NiSn (P6₃/mmc, no. 194) by r2SCAN → average volume per atom 17.0 Å3/atom [experimental value: volume = 18.18 Å³/atom (diffraction)]
Mg₂Cd₃Se₃Te₂ (R3m, no. 160) by PBEsol (remark: without LO-TO splitting) → highest phonon wavenumber at q = 0 (without LO–TO splitting) 309 1/cm
CaGa₂TiO₆ (R3, no. 146) by PBEsol → formation energy -2.50 eV per atom
HfMo2SiC4 (P3m1), on the lattice of TiMo2SiC4 by r2SCAN → ⟨dNN⟩ 1.974 Å, average Hf-site bond length (4 nearest neighbors) 2.106 Å